First-principles data

Crystal	Space group	Case	Method	Remark	Result	experiment
Cd2AlIn3O8	R-3m	+2.4% biaxial strain in the (0001) plane	DFT-LDA	-	effective mass of electrons 0.15 m_e	-
Ga2InP3	#8	-	DFT (r2SCAN)	-	computed Eg^dir 1.511 eV	-
marcasite-type ruthenium diphosphide	#58	ε_biax = +1.5% in the (100) plane	DFT (PBEsol)	-	energy difference ΔE with respect to the unstrained lattice 7.407 meV/atom; average in-plane normal stress (+ tensile, − compressive) 5.533 GPa	-
PZT 50/50	#99	-	HSEsol	-	computed E_gap 3.08 eV	-
H2CdO2	-	atomically thin sheet, both in-plane lattice constants changed by -2%	HSE06@PBE	-	ionization potential 5.58 eV	-
tungsten disulfide	-	atomically thin sheet, both in-plane lattice constants changed by +1%	PET-OMat-S+D3(BJ) (machine-learned potential)	-	energy difference ΔE with respect to the unstrained lattice 2.986 meV/atom; mean normal membrane stress (tension positive) 1.634 N/m	-
L12 In3Y	-	-	PET-OMat-S (machine-learned potential)	-	average volume per atom 25.3 Å^3/atom	volume = 24.33 Å³/atom (diffraction)
WTaC2	#12	ε_biax = -2.25% in the (001) plane	DFT-LDA	-	near-Fermi-level density of states (DOS, window half-width ≈ 0.2 eV) 0.352 states/eV per atom; energy difference ΔE with respect to the unstrained lattice 25.71 meV/atom; average in-plane normal stress (+ tensile, − compressive) -17.74 GPa	-
tausonite (strontium titanate)	-	+1.5% [111] uniaxial strain	rev-vdW-DF2	-	energy difference ΔE with respect to the unstrained lattice 2.383 meV/atom; σ (uniaxial, tension positive) 4.184 GPa	-
Co2Pb3Si4O14	#5	-	PBE+U	-	cell parameter a 14.68 Å; lattice constant b 8.698 Å; cell length c 4.664 Å; lattice angle β of the conventional cell 90.50 deg	-
aluminum arsenide	-	ε_biax = -4.5% in the (001) plane	GW (G0W0@PBE)	-	computed E_gap 1.69 eV	unstrained AlAs (zincblende, F-43m): band gap = 2.13 eV (300 K, indirect)
TiSnPb2O6	#6	-	WC	doubtful: it includes the strain energy of another functional's geometry	relative energy E_rel (reference: Pmm2 structure) -2.66 meV/atom	-
Al3Y2B3N8	#6	keeping the In2Al3B3N8 lattice	r2SCANh	-	computed Eg^dir 2.438 eV	-
HfOTe	#187	keeping the PtOTe lattice	rev-vdW-DF2	doubtful: a control may not isolate what it is meant to, or may not be quite as described	near-Fermi-level density of states (DOS, window half-width ≈ 0.2 eV) 0.045 states/eV per atom	-
Pb5STe4	I4/mmm	at 1 GPa	DFT (PBEsol)	-	cell parameter a 4.464 Å; cell length c 31.44 Å; mass per unit volume 8.367 g cm⁻³; average nearest-neighbor distance ⟨dNN⟩ 3.082 Å; shortest S nearest-neighbour distance 2.912 Å; longest center-to-vertex distance in the S coordination polyhedron 3.157 Å	-
Ta6C5	C2/m	-	DFT (r2SCAN)	-	average volume per atom 12.0 Å^3/atom	-
Ge2ZrSnO6	#123	-	DFT (PBE)	-	average volume per atom 13.7 Å^3/atom	-
beta-PbLi	#221	-	PET-MAD-S 1.6 (machine-learned potential)	-	bulk elastic modulus 36 GPa	-
ordered Cu2Sb0.5As0.5	#99	ε_biax = +1.5% in the (001) plane	DFT (PBE)	doubtful	average in-plane normal stress (+ tensile, − compressive) 1.865 GPa	-
FeRuBi2O6	#123	-	DFT (PBEsol)	-	net spin moment 0.54 μB/atom	-
Pd2CoSi6	#71	-	SCAN	doubtful: it includes the strain energy of another functional's geometry	E_f -0.30 eV atom⁻¹	-
ScAuCs2Cl6	#164	-	hybrid DFT (HSE06)	-	computed Eg^dir 3.658 eV	-
TiAl2SrO6	#121	-	MACE-MPA-0+D3(BJ) (machine-learned potential)	-	average volume per atom 10.0 Å^3/atom	-
ordered NiAs0.5Sb0.5	#187	at 2 gigapascals	MACE-MPA-0 (machine-learned potential)	-	average volume per atom 15.9 Å^3/atom	-